According to r2SCAN, cubic strontium germanide Sr2Ge in No. 225 has a dNN(Sr–Ge) of 3.31 Å.
According to r2SCAN, tetragonal Ti-Ni-Al compound Ti2NiAl in No. 139 has a maximum integrated spin magnetization within an atomic sphere of 0.66 μB, a mean spin splitting ⟨ΔEs⟩ of the filled bands (topmost 1 eV) of 0.070 eV, a mean spin-splitting energy over the first 1 eV of the unoccupied bands of 0.12 eV and a min E(other magnetic orders) − min E(altermagnetic orders) of 2.5 meV per magnetic atom.
At the r2SCAN level, monoclinic scandium hafnium tantalum nitride Sc2HfTaN4 in No. 10 shows a shear elastic modulus of 179 GPa, a modulus of elasticity of 437 GPa, a negative ratio of transverse to axial strain of 0.22, a mass per unit volume of 9.43 g/cc, a bulk modulus B of 261 GPa and a universal anisotropy factor AU of 0.13.
According to r2SCAN, monoclinic Mg7(PO4)2(OH)8 in No. 14 has a 11 component of the elastic stiffness tensor in Voigt notation of 157 GPa, a 12 component of the elastic stiffness tensor in Voigt notation of 60.9 GPa, a 13 component of the elastic stiffness tensor in Voigt notation of 40.1 GPa, a 22 component of the elastic stiffness tensor in Voigt notation of 197 GPa, a 23 component of the elastic stiffness tensor in Voigt notation of 53.3 GPa and a 33 component of the elastic stiffness tensor in Voigt notation of 167 GPa.
At the r2SCAN+rVV10 level, triclinic C16H36Ag2N8O8 in No. 2 shows a ∂Eg/∂p of 121 meV/GPa, a theoretical hydrostatic deformation potential of the gap (dE_g/dlnV) of -1.91 eV, a theoretical direct band gap deformation potential ∂Eg,dir/∂ln V of -1.93 eV and a bulk modulus B of 15.8 GPa.
At the r2SCAN level, ScNiSn in Pnma shows a Sn 5p orbital occupancy per atom of 3.3 and an EF-referenced center of mass of the occupied Sn 5p partial DOS of -3.01 eV.
According to r2SCAN, orthorhombic Ba-Pd-Cu-Sn compound Ba2PdCuSn4 in No. 38 has a shear elastic modulus of 29.7 GPa, a modulus of elasticity of 75.4 GPa, a negative ratio of transverse to axial strain of 0.27, a mass per unit volume of 6.88 g/cc, a bulk modulus B of 53.0 GPa and a universal anisotropy factor AU of 0.34.
According to r2SCAN, tetragonal Ca-Au-Bi compound Ca5Au2Bi in No. 140 has a net magnetization of 0.04 μB per atom.
According to r2SCAN+rVV10, trigonal Cs3ClF2 in No. 164 has a dNN(Cs–F) of 3.00 Å and a dNN(Cs–Cl) of 3.39 Å.
According to r2SCAN, monoclinic Co-Pt compound Co2Pt in No. 12 has a mean Bader charge on cobalt atoms of 0.39 e and a mean Bader charge on platinum atoms of -0.78 e.
According to HSE06, Ba3TiTa4O15 in P4/mbm has a theoretical smallest direct gap of 3.79 eV, a theoretical band gap with SOC of 3.56 eV and a theoretical minimum direct band gap with spin-orbit coupling of 3.78 eV.
At the r2SCAN+U+rVV10 level, monoclinic potassium copper nickel bromide K3Cu2NiBr9 in No. 12 shows an average volume per atom of 26.9 Å^3/atom.
According to r2SCAN+rVV10, monoclinic Ag2SbCl8 in No. 12 has an EF-referenced center of mass of the occupied Cl 3p partial DOS of -2.83 eV.
According to r2SCAN+rVV10, C12H13ClN2O3 in P21 has an average Bader volume of C of 9.2 Å^3, an average Bader volume of H of 6.8 Å^3, an average Bader volume of O of 14.8 Å^3, an average Bader volume of N of 11.3 Å^3 and an average Bader volume of Cl of 28.6 Å^3.
At the r2SCAN level, Gd5As2O10F in P1 shows a net magnetization of 0.00 μB per atom.
According to r2SCAN+rVV10, orthorhombic potassium silver sulfide KAgS in No. 62 has a shear elastic modulus of 6.4 GPa, a modulus of elasticity of 17.0 GPa, a negative ratio of transverse to axial strain of 0.33, a mass per unit volume of 3.25 g/cc, a bulk modulus B of 14.7 GPa and a universal anisotropy factor AU of 2.3.
According to r2SCAN+U, monoclinic BaMo2O3(PO4)(P2O7) in No. 9 has a Pugh ratio (K/G) of 1.49, a P-wave velocity VP of 5.29 km/s, a transverse sound velocity of 3.14 km/s, an average acoustic velocity of 3.48 km/s, a T_Debye of 434 K and a minimum phonon thermal conductivity of 1.1 W/m·K.
According to r2SCAN+U, monoclinic NiSeO4·H2O in No. 15 has an abs(CQ) for H of 0.206 MHz, a highest-frequency H NQR line of 0.159 MHz, a main component Vzz of the EFG tensor at Se of -2.45 ×10²¹ V/m² and an EFG asymmetry (Se) of 0.81.
At the r2SCAN level, tetragonal Y2BC2 in No. 139 shows an Y 4d orbital occupancy per atom of 1.8, a B 2p orbital occupancy per atom of 2.4, a C 2p orbital occupancy per atom of 3.4 and an EF-referenced center of mass of the occupied C 2p partial DOS of -3.39 eV.
At the r2SCAN level, Zr2Ru5ZnB2 in P4/mbm shows a volume-specific absorption cross-section σ_abs/V of a small sphere in H₂O (400–700 nm) of 10 μm²/μm³ and a volume-specific absorption cross-section σ_abs/V of a small sphere in H₂O (700–1350 nm) of 5.3 μm²/μm³.
At the r2SCAN+rVV10 level, monoclinic C16H13BrN2O3 in No. 9 shows an E_f of -0.15 eV per atom.
At the r2SCAN level, tetragonal ZnSO4 in No. 82 shows an average volume per atom of 14.9 Å^3/atom. As measured, ZnSO4 (Pnma) has a volume of 11.55 Å³/atom (diffraction).
According to r2SCAN, orthorhombic Hf-Zr-Fe compound Hf5ZrFe6 in No. 65 has a Hf 5d orbital occupancy per atom of 3.1, an EF-referenced center of mass of the occupied Hf 5d partial DOS of -2.27 eV, a Zr 4d orbital occupancy per atom of 3.2, an EF-referenced center of mass of the occupied Zr 4d partial DOS of -2.25 eV, a Fe 3d orbital occupancy per atom of 6.9 and an EF-referenced center of mass of the occupied Fe 3d partial DOS of -1.52 eV.
According to r2SCAN, hexagonal Y-Ni-In compound Y3NiIn5 in No. 189 has an average volume per atom of 23.5 Å^3/atom.
According to r2SCAN+rVV10 shifted to the HSE06 gap, trigonal Rb3Br2Cl in No. 164 has an optical absorption edge at 1 μm⁻¹ (direct transitions only) of 5.66 eV, a theoretical absorption onset relative to the band gap of 0.03 eV, an optical absorption edge at 10 μm⁻¹ (direct transitions only) of 6.56 eV, an α_dir(589 nm) of 0.00 per μm and an ideal PCE at 0.5 μm absorber thickness (direct transitions only) of 0.0 %.
According to r2SCAN+rVV10, orthorhombic cesium rubidium oxide Cs11RbO3 in No. 31 has a dNN(Cs–O) of 2.72 Å and a dNN(Cs–Rb) of 4.94 Å.
According to HSE06, monoclinic thallium cerium yttrium selenide Tl3Ce2YSe6 in No. 12 has a theoretical smallest direct gap of 2.35 eV.
At the HSE06 level, SrCdSn in P63mc shows a theoretical energy gap of 0.00 eV.
According to r2SCAN, cubic V3Si has a net magnetization of 0.19 μB per atom.
According to r2SCAN+U, tetragonal magnesium indium chromium oxide MgInCrO4 in No. 91 has an abs(CQ) for In of 59.2 MHz, a highest-frequency In NQR line of 9.12 MHz, a main component Vzz of the EFG tensor at Cr of -0.86 ×10²¹ V/m², an EFG asymmetry (Cr) of 0.81, an abs(CQ) for Cr of 3.13 MHz and a highest-frequency Cr NQR line of 1.73 MHz.
At the r2SCAN+rVV10 level, monoclinic potassium lithium iodide K2Li3I5 in No. 12 shows a dNN(Li–I) of 2.72 Å and a dNN(K–I) of 3.55 Å.
At the r2SCAN level, monoclinic zirconium nickel silicide Zr3NiSi3 in No. 12 shows a N_4d(EF) of Zr in states/(eV·Zr atom) of 0.70, a N_3d(EF) of Ni in states/(eV·Ni atom) of 0.45 and a N_3p(EF) of Si in states/(eV·Si atom) of 0.10.